Simulation summary

formula	space group	experimental value	functional	mean atomic volume [A^3/atom]
rhombohedral Sn$_{2}$K$_{2}$O$_{3}$	R$\bar{3}$m, rhombohedral	volume 21.28 Å³/atom (diffraction)	r²SCAN	21.3
Sn$_{7}$Ga$_{31}$MoSb$_{16}$AsTe$_{8}$	Cm, monoclinic	-	r2SCAN+rVV10	28.8
Pd2ZnSi	Fm-3m	-	r²SCAN	13.8
Ni$_{5}$LiO$_{6}$	C2/m, monoclinic	-	r²SCAN	8.8
PtGaGe	P3m1	-	r²SCAN	17.7
Ni$_{3}$Nb$_{2}$Si	P4$_{3}$32, cubic	-	r²SCAN	12.9
Cu$_{2}$La$_{4}$O	I4/mmm, tetragonal	-	r2SCAN+rVV10	25.2
Th$_{2}$CAs	I$\bar{4}$2d, tetragonal	-	r2SCAN+rVV10	21.5
SnHf$_{2}$PbSe$_{2}$S$_{4}$	P2$_{1}$/c, monoclinic	-	r2SCAN+rVV10	24.4
BiInO3	Pna21	volume 13.99 Å³/atom (diffraction)	HSE	14.2
RbMg6(BF4)F12	P-1	-	r²SCAN	11.7
TiSiS	I4/mmm	-	r²SCAN	15.0
ScCu$_{3}$S$_{3}$	P6$_{3}$/mmc, hexagonal	-	r²SCAN	16.5
Ba3LaNi8SiAs7	P4mm	-	r²SCAN	19.3
Ti4Fe6CoAl	P-3m1	-	r²SCAN	13.3
CoPt2O	C2/m	-	r²SCAN	13.1
FeBiBr$_{4}$	P4/nnc, tetragonal	-	r²SCAN	34.1
Sc2Te3	C2/m	Sc2Te3 (Fddd): volume 29.41 Å³/atom (298 K, diffraction)	r2SCAN+rVV10	29.8
GaAlB$_{2}$O$_{6}$	R$\bar{3}$, rhombohedral	-	r²SCAN	8.2
Ta$_{3}$TeBr$_{7}$	P3m1, trigonal	-	vdW-DF3-opt2	26.9
Mg3Sc2Al8Te8S10	P2/m	-	HSE06+D3	24.4
Pt$_{3}$GeO$_{8}$	C2/m, monoclinic	-	r²SCAN	10.4
Sc$_{5}$YN$_{6}$	C2/m, monoclinic	-	r²SCAN	11.9
LaIrIn	Pnma	-	r²SCAN	23.2